Benchmark for CaFe4Sb12 skutterudite

Lattice constant a: calculated: BEEF-vdW 9.27 Å; DFT-LDA 8.988 Å; r2SCAN+D3 9.133 Å; DFT (PBEsol) 9.063 Å; optB88-vdW 9.214 Å; PBE0 9.247 Å; r2SCAN+D4 9.156 Å; PBE+D3 9.078 Å; MS2 9.125 Å; rev-vdW-DF2 9.161 Å; r2SCAN meta-GGA 9.161 Å; DFT (PBE) 9.196 Å; HSEsol 9.13 Å; HSE06 hybrid DFT 9.27 Å | expt.: 9.171 Å (skutterudite); 9.14 Å (powder, 3 K, diffraction); 9.159 Å (polycrystal, powder X-ray diffraction); 9.162 Å (filled skutterudite)
Bulk modulus: calculated: r2SCAN meta-GGA 73.4 GPa | expt.: 87 GPa (filled skutterudite, 300 K, high-pressure synchrotron powder XRD)
Band gap: calculated: DFT (PBEsol) 0.00 eV; r2SCAN meta-GGA 0.00 eV; WC 0.00 eV; DFT (PBE) 0.00 eV; RPBE 0.00 eV | expt.: 0 eV (filled skutterudite, a metal, no gap)